{"formula": "NbOsTa2W5", "sg": "C2/m, #12", "xc": "r²SCAN", "cell volume per atom [Å³/atom]": 16.3}
{"formula": "Co2ZnAl", "sg": "Fm-3m", "xc": "r²SCAN", "cell volume per atom [Å³/atom]": 11.5}
{"formula": "AgF4Li", "sg": "Cmc2_1, #36", "xc": "r2SCAN+rVV10", "cell volume per atom [Å³/atom]": 12.1}
{"formula": "Ir2Os", "sg": "Immm, #71", "xc": "r2SCAN+rVV10", "cell volume per atom [Å³/atom]": 14.0}
{"formula": "Ba4Bi4Ti", "sg": "P4_2/nmc, #137", "xc": "r2SCAN+rVV10", "cell volume per atom [Å³/atom]": 41.9}
{"formula": "ordered Mg0.5Zn0.5Te", "sg": "I-42d, #122", "xc": "r2SCAN+rVV10", "cell volume per atom [Å³/atom]": 30.7}
{"formula": "AlCo2Si", "sg": "Fm-3m, #225", "xc": "r²SCAN", "cell volume per atom [Å³/atom]": 10.8}
{"formula": "Cu3Ga4Ge4Ni8", "sg": "Amm2, #38", "xc": "r²SCAN", "cell volume per atom [Å³/atom]": 13.1}
{"formula": "AsF10K2Sb", "sg": "P1, #1", "xc": "r2SCAN+rVV10", "cell volume per atom [Å³/atom]": 15.6}
{"formula": "SiTi2", "sg": "P6_3/mmc, #194", "xc": "r²SCAN", "cell volume per atom [Å³/atom]": 15.0}
{"formula": "CoO12Rb2Te3", "sg": "R-3m, #166", "xc": "r2SCANh", "cell volume per atom [Å³/atom]": 13.6}
{"formula": "Mn5Pt5Sb4", "sg": "I-4", "xc": "r²SCAN", "cell volume per atom [Å³/atom]": 21.3}
{"formula": "Al6Rb7Si6", "sg": "I4/mmm, #139", "xc": "r2SCAN+rVV10", "cell volume per atom [Å³/atom]": 30.6}
{"formula": "LaO4Ta", "sg": "P2/c, #13", "xc": "HSE", "cell volume per atom [Å³/atom]": 13.8, "experiment": "LaO4Ta (Cmc21): volume 13.70 Å³/atom (diffraction)"}
{"formula": "Co2O6SbTa", "sg": "P-3, #147", "xc": "r2SCAN+U+rVV10", "cell volume per atom [Å³/atom]": 12.9}
{"formula": "GaF", "sg": "P4/nmm", "xc": "r²SCAN", "cell volume per atom [Å³/atom]": 16.1}
{"formula": "In5N6Nb4Zr5", "sg": "P3m1, #156", "xc": "r²SCAN", "cell volume per atom [Å³/atom]": 15.6}
{"formula": "Al3Ni2Sr", "sg": "Cmcm, #63", "xc": "r²SCAN", "cell volume per atom [Å³/atom]": 17.3}
{"formula": "Ba2IrNiO6", "sg": "P3m1, #156", "xc": "r2SCAN+U", "cell volume per atom [Å³/atom]": 13.4}
{"formula": "Ba2Nb5O9", "sg": "P4/mmm, #123", "xc": "r²SCAN", "cell volume per atom [Å³/atom]": 13.4, "experiment": "volume 13.29 Å³/atom (diffraction)"}
{"formula": "Zr24O7N20", "sg": "P-31m", "xc": "r²SCAN", "cell volume per atom [Å³/atom]": 12.1}
{"formula": "Fe3MnN5", "sg": "P3m1, #156", "xc": "r²SCAN", "cell volume per atom [Å³/atom]": 10.1}
{"formula": "SiI3", "sg": "Pnma", "xc": "HSE06+D3", "cell volume per atom [Å³/atom]": 39.1, "experiment": "SiI3 (R-3): volume 40.90 Å³/atom (173 K, diffraction)"}
{"formula": "BiNaO3", "sg": "R3c, #161", "xc": "r²SCAN", "cell volume per atom [Å³/atom]": 13.2, "experiment": "BiNaO3 (R-3): volume 14.31 Å³/atom (diffraction)"}